First-principles data

SCAN+rVV10 run on ordered GaSe0.25S0.75 (space group Cm, monoclinic) finished: formation energy per atom = -0.72 eV per atom
LDA run on A15 Nb3Au finished: formation energy per atom = -0.15 eV per atom
SevenNet-l3i5 (machine-learned potential) run on ordered Sr0.5Ca0.5Zn2Bi2 (space group C2/m, monoclinic) finished: formation energy per atom = -0.29 eV per atom
mBEEF run on Cu2ZnSnSe4 (space group P-42m) (remark: doubtful: it includes the strain energy of another functional's geometry) finished: formation energy per atom = -0.39 eV per atom [lab value: Cu2ZnSnSe4 (I-4): formation enthalpy = -392 kJ/mol (calorimetry of direct synthesis from the elements)]
r2SCAN+SOC run on CuRhPt2Al4 (space group P4mm) finished: formation energy per atom = -0.82 eV per atom
PBEsol run on MgBeGe2P4 (space group I-4, tetragonal) finished: formation energy per atom = -0.24 eV per atom
RPA@r2SCAN run on Ta2Ru (space group P-3m1) finished: formation energy per atom = -0.31 eV per atom
SevenNet-l3i5 (machine-learned potential) run on TiSi3C4 (space group Pmm2, orthorhombic) finished: formation energy per atom = -0.23 eV per atom
r2SCAN+rVV10 run on ZrTi2Co6Sn3 (space group Immm, orthorhombic) (remark: doubtful: it includes the strain energy of another functional's geometry) finished: formation energy per atom = -0.42 eV per atom
SCAN run on PbSi3CGe3 (space group Pmm2, orthorhombic) finished: formation energy per atom = 0.29 eV per atom
r2SCAN+rVV10 run on La4O4TeS (space group Cmmm, orthorhombic) finished: formation energy per atom = -3.38 eV per atom
PBEsol run on Ag2RhCu (space group P4mm, tetragonal) finished: formation energy per atom = 0.15 eV per atom
PBEsol run on BaZnGeSi2 (space group I-4m2) finished: formation energy per atom = -0.27 eV per atom
r2SCAN+D3(BJ) run on AlTe (space group R-3m, rhombohedral) finished: formation energy per atom = -0.43 eV per atom
LDA run on Ti2Mo2Ru (space group I4/mmm, tetragonal) (remark: doubtful: it includes the strain energy of another functional's geometry) finished: formation energy per atom = -0.44 eV per atom
PBEsol run on PtNiGeSi (space group Pmm2, orthorhombic) finished: formation energy per atom = -0.41 eV per atom
HSE06+D3(BJ) run on Pb2TiS3Se3 (space group P3m1, trigonal) (remark: doubtful: it includes the strain energy of another functional's geometry) finished: formation energy per atom = -0.44 eV per atom
r²SCAN run on BaSrN2Cl (space group P-1) finished: formation energy per atom = -1.40 eV per atom
MS-B86bl run on VPt5 (space group Cmmm) (remark: doubtful: it includes the strain energy of another functional's geometry) finished: formation energy per atom = -0.40 eV per atom
TM run on ordered NaIn0.5Ga0.5Se2 (space group I-42m, tetragonal) finished: formation energy per atom = -0.78 eV per atom
r²SCAN run on AgP3O6 (space group P2/m, monoclinic) finished: formation energy per atom = -1.03 eV per atom
HSE06 run on RbVBr6 (space group C2/m, monoclinic) finished: formation energy per atom = -1.04 eV per atom
SOGGA11 run on ordered NaBeAs0.25P0.75 (space group Imm2, orthorhombic) finished: formation energy per atom = -0.60 eV per atom
vdW-DF2 run on VRh (space group Cmmm, orthorhombic) finished: formation energy per atom = -0.37 eV per atom